Sn2AsI [R-3m, #166], (11-20)-oriented surface, 4.2 Å thick layer by RPBE => ionization potential 4.14 eV
disodium sulfate (V), (0 0 1)-oriented surface, 6.2 Å thick layer by PBE => conduction band minimum below the vacuum level 2.38 eV
cadmium dichloride [R-3m, #166], sheet, 5 ML by HSE06@PBE => computed min. direct gap 4.875 eV [measured: bulk CdCl2 (R-3m): band gap 6.4 eV (single crystal, near-normal-incidence reflectance)]
CdHg5S5Se [P3m1, #156], bromine on the sulfur site (Br_S) (site 3 of 5), 1 out of 15 by PET-OMat-S (machine-learned potential) => substitution energy E_sub -0.67 eV